crystal & space group & system & functional & remark & result & lab value \\
\hline
Ge1 Pb1 Se1 Te1 & Pmn21 & - & r2SCAN+rVV10 & - & net spin moment 0.00 Bohr magnetons per atom & - \\
Fe2 H13 Mn5 & R3m & - & r2SCAN meta-GGA & - & highest magnetic moment on any atom 3.96 μB; net magnetization 0.00 T; magnitude of the spin polarisation of the Fermi-level density of states 0.00 %; energy gain of the FM state over the most stable alternative spin configuration -176 meV per magnetic atom & - \\
Cs1 Ge8 H1 & P21/m & - & r2SCAN meta-GGA & - & crystallographic density Dx 4.98 g/cm³; E_compound − E_competing phases 37 meV/atom; cohesive energy 3.45 eV/atom & - \\
Hf1 N2 Zn1(01-11) slab & P3m1 & - & r2SCAN meta-GGA & may be polar & γ_surf 1.71 J/m2 & - \\
Ba2 Cd1 Te3 & Pnma & - & r2SCAN+rVV10 & - & V/N 37.4 Å^3/atom & volume = 37.20 Å³/atom (293 K, diffraction) \\
MnFeSi4 & Cmce & double counting: fixed, bands: r2scan, kelvin: 600 & r2SCAN+DMFT at 600 K with a fixed double counting, paramagnetic, with an assumed rate for phonons & - & electrical resistivity at 600 K from dynamical mean-field theory 566 micro-ohm cm & - \\
Bi1 In3 Te2 & I4/mmm & - & the bands' velocities (r2SCAN, with PBEsol's spin-orbit correction) & - & plasma frequency (r2SCAN, with any SOC correction) 5.28 eV & - \\
Be19 Cr1 O20 & P-3m1 & - & r2SCAN+U & - & crystallographic density Dx 3.20 g/cm³; E_compound − E_competing phases 19 meV/atom; electronic DOS g(EF) 0.01 per eV per atom & - \\
La1 Lu3 Pd2(103) slab & P4/mmm & - & r2SCAN meta-GGA & - & γ_surf 1.04 J/m2 & - \\
Sr5Ta4O15 & P-3m1 & - & r2SCAN+rVV10 & - & crystallographic density Dx 7.35 g/cm³; E_compound − E_competing phases 14 meV/atom; cohesive energy 6.95 eV/atom & - \\
B2 Lu1 O6 Y1 & C2/m & - & r2SCAN0 & - & calculated band gap Eg 8.26 eV & - \\
Pb1 S2 Sn1 & P21/c & temperature: 300 & derived from AMSET without the carriers' screening of phonons (r2SCAN's bands fitted to HSE06's, with spin-orbit coupling), and from the phonons' Boltzmann equation (r2SCAN+rVV10) & - & maximum n-type thermoelectric figure of merit at 600 K (κL scaled from 300 K) 0.67 & - \\
β′-MoO3 & - & - & r2SCAN+U with the gap of HSE06, with independent particles & - & 248 nm k value of the film 1.50; n_film(248 nm) 3.03 & - \\
chalcopyrite LiInTe2 & I-42d & - & r2SCAN+rVV10 & - & bulk elastic modulus 28 GPa & - \\
PbBi2Se4 & R-3m & - & r2SCAN+rVV10 & - & shear modulus of elasticity 22.3 GPa; E-modulus 55.7 GPa & - \\
cubic perovskite LiBaH3(221) slab & - & - & r2SCAN meta-GGA & - & γ_surf 0.69 J/m2 & - \\
Mn2PdO6 & Pbcn & - & r2SCAN+U & - & net spin moment 0.00 Bohr magnetons per atom & - \\
In2 S5 Sr4 & R-3m & - & r2SCAN meta-GGA & - & V/N 27.4 Å^3/atom & - \\
MnMoO4 & Cm & - & HSE06 hybrid DFT & - & highest magnetic moment on any atom 4.16 μB; net magnetization 0.00 T; energy gain of the FM state over the most stable alternative spin configuration -16 meV per magnetic atom & - \\
Bi1 Fe1 O3(010) slab & Cc & - & r2SCAN+U & - & γ_surf 0.73 J/m2 & - \\
TiPt6Sn & P4/mmm & - & DFT (PBEsol) & - & crystallographic density Dx 17.96 g/cm³; E_compound − E_competing phases 11 meV/atom; electronic DOS g(EF) 0.29 per eV per atom & - \\
C1 N1 Ti3 & C2/m & - & r2SCAN meta-GGA & - & crystallographic density Dx 4.82 g/cm³; E_compound − E_competing phases -2 meV/atom; cohesive energy 6.61 eV/atom; electronic DOS g(EF) 0.34 per eV per atom & - \\
Mo2 S3(10-1) slab & P-1 & - & r2SCAN+rVV10 & - & vacuum work function 4.70 eV & - \\
Ba3 Ge2 La2 Se4 & P63/mmc & - & r2SCAN+rVV10 & - & hyperbolic bandwidth 0.25 eV; metric chroma (C*) 9; CIELAB L* 58; redness (a*) 8; CIE b* 5; minimum plasma frequency over polarization directions 0.17 eV & - \\
B1 Cu1 F5 & P4/n & - & r2SCAN+U+rVV10, with HSE06's ε∞ & - & static dielectric constant κ 4.8 & - \\
Cu3 Ga2 O6 Sc1 & P63/mcm & - & r2SCAN+U & - & heat of formation -1.94 eV/atom & - \\
MgCd3Sb2As6 & P1 & (110) surface & r2SCAN+rVV10 & may be polar & γ_surf 0.86 J/m2 & - \\
H2 Mo1(111) slab & Fm-3m & - & r2SCAN meta-GGA & - & γ_surf 1.12 J/m2 & - \\
alpha-NaVO3 & - & - & HSE06 hybrid DFT & - & calculated minimum direct energy gap 4.88 eV & band gap = 3.1 eV (powder, 295 K, diffuse reflectance) \\
O3 W1 & Aem2 & - & HSE06 hybrid DFT & - & V/N 14.4 Å^3/atom & O3 W1 (P21/c): volume = 13.22 Å³/atom (diffraction) \\
CuBS & R3m & - & r2SCAN meta-GGA & - & electronic dielectric permittivity εel (r2SCAN meta-GGA) 18.29 & - \\
Co4Cr2O9 & P-3c1 & - & r2SCAN meta-GGA & - & bulk elastic modulus 254 GPa & - \\